Within optB88-vdW, half-Heusler TiNiSn (space group F4̄3m) is found to have a lattice parameter a of 5.935 angstrom. In the lab, it shows a = 5.93 Å (half-Heusler, MgAgAs type).

olivine-type Tm₂ZnS₄ was studied in optB86b-vdW, where its lattice parameter a equals 13.271 angstrom, its lattice parameter b equals 7.727 angstrom and its c lattice constant equals 6.257 angstrom. In the lab, it shows a = 13.308, b = 7.769, c = 6.285 Å (diffraction, on the paper's own axes).

Within revPBE+D3, orthorhombic GeS₂ (space group Fdd2) is found to have an E_f of -0.34 eV per atom. Experimentally, GeS2 (phase not stated) has a formation enthalpy of -125.4 kJ/mol (298 K).

geversite (PtSb₂) was studied in HSE06, where its theoretical electronic band gap equals 0.06 eV. When it is measured, the band gap is 0.1 eV (pyrite, indirect, optical absorption).

Within revTPSS, CaGeO₃ perovskite (space group Pnma) is found to have a theoretical electronic band gap of 2.38 eV.

Within r2SCAN, NaCl-type RbBr is found to have an E_f of -1.98 eV per atom. In the lab, it shows a formation enthalpy of -394.6 kJ/mol, or -2.045 eV/atom (cubic, 298 K).

rock-salt YbTe was studied in PBEsol, where its E_f equals -1.55 eV per atom.

Within vdW-DF3-opt2, Pd₂Ga (space group Pnma) is found to have a V/N of 14.7 Å³/atom. In the lab, it shows a volume of 14.54 Å³/atom (diffraction).

CeTe₃ (space group Cmcm) was studied in optB86b-vdW, where its E_f equals -0.99 eV per atom.

Within r2SCAN, MnP-type PtGe is found to have a V/N of 16.5 Å³/atom. Measurements on it find a volume of 16.08 Å³/atom (diffraction).

half-Heusler MnPtSn (space group F-43m) was studied in B3LYP, where its lattice parameter a equals 6.343 angstrom. Experiment gives MnPtSn (F-43m) a = 6.264 Å (diffraction).

Within HSEsol, Ca₃Al₂Si₃O₁₂ garnet is found to have an ε(0) of 8.5. In the lab, Ca3Al2Si3O12 (Ia-3d) shows a static permittivity of 7.6 (grossularite garnet).